With LDA (VWN), we obtain for CuAl2-type AgIn2 ((001) biaxial strain, ε = -1%) a DOS near E_F (about ±0.2 eV) of 0.391 states/eV per atom.

With HSE06, we obtain for CdBe6S7 [R3m] a computed electronic band gap of 2.61 eV.

Experimentally, unstrained TeO3 (R-3c) has a volume of 11.35 Å³/atom (diffraction). Calculations on beta-TeO3 (uniaxial strain ε = +1.6% along [0001]) with r2SCAN yield a cell volume per atom of 11.5 Å3/atom.

Calculations on Hg4Br5ClI2 [Fmm2] with r2SCAN+D4 (remark: doubtful: it includes the strain energy of another functional's geometry) yield an enthalpy of formation of -0.65 eV per atom.

Calculations on InAlBP3 [P3m1] with MS2 yield a m_h* (harmonic average over directions) of 0.308 mₑ.

Calculations on Ti5Al2 [C2/m] with HISS (remark: without LO-TO splitting) yield a maximum zone-center phonon frequency (no LO-TO splitting) of 338 cm⁻¹.

With rVV10, we obtain for Sn2TeSe4S2 [C2] a bulk modulus of 32 GPa.

Calculations on B1 ScP with optB88-vdW yield a DOS near E_F (about ±0.2 eV) of 0.124 states/eV per atom.

Experiment gives SrTe (Fm-3m) a smallest direct gap of 3.6 eV (optical spectroscopy). With rVV10, we obtain for CsCl-type SrTe [Pm-3m] a computed electronic band gap of 0.37 eV.

Calculations on Au2In2SnSb [P-4m2] with TM yield a computed electronic band gap of 0.00 eV.

With PBEsol, we obtain for MgHgS2 [R-3m] (-0.5% biaxial strain in the (0001) plane) a static dielectric constant of 8.6.

With mBEEF, we obtain for Sn2Sb2Te5 [P-3m1] a computed direct band gap of 0.344 eV.

Calculations on ordered TiS0.5Se0.5Te [R3m] with rVV10 yield an enthalpy of formation of -0.86 eV per atom.

Calculations on ZrNi2Sn [P63/mmc] with PBEsol yield a bulk modulus of 162 GPa.

With r2SCAN+D4, we obtain for ordered InP0.4As0.6 [I-4m2] a cell volume per atom of 27.1 Å3/atom.

With PBEsol, we obtain for BaCuO2 [Cmcm] a cell volume per atom of 16.1 Å3/atom.

Calculations on MnCo2Ga3 [P4/mmm] with r2SCAN yield an enthalpy of formation of -0.19 eV per atom.

As measured, PtSi (Pnma) has a volume of 14.79 Å³/atom (diffraction). Calculations on orthorhombic PtSi with mBEEF yield a cell volume per atom of 14.6 Å3/atom.

Calculations on YSc3O8 [Cm] ((010) biaxial strain, ε = +0.8%) with r2SCAN (remark: without LO-TO splitting) yield a maximum zone-center phonon frequency (no LO-TO splitting) of 946 cm⁻¹.

With rev-vdW-DF2, we obtain for TiMo3S6Te2 [P3m1] a DOS near E_F (about ±0.4 eV) of 0.270 states/eV per atom.

With r2SCAN+D3(BJ)-ATM, we obtain for stannite-type Cu2ZnSnS4 (uniaxial strain ε = +2.25% along [100]) an energy difference ΔE with respect to the unstrained lattice of 1.630 meV/atom and a uniaxial stress (tension positive) of 1.216 GPa.

With PBEsol, we obtain for Al5GaSn [P4/mmm] a cell volume per atom of 19.0 Å3/atom.

Calculations on LuCuO2 [P63/mmc] ((10-10) biaxial strain, ε = -0.5%) with r2SCAN yield a c-axis lattice parameter of 11.32 Å, a ρ of 7.807 g/cc, an average nearest-neighbour interatomic distance of 1.912 Å, a shortest center-to-vertex distance in the Lu coordination polyhedron of 2.224 Å, a longest Lu–neighbour distance in the first coordination sphere of 2.231 Å and a (10-10) out-of-plane strain of 0.424 %.

Calculations on InAl3N4 [R3m] with PBEsol (remark: without LO-TO splitting) yield a maximum zone-center phonon frequency (no LO-TO splitting) of 819 cm⁻¹.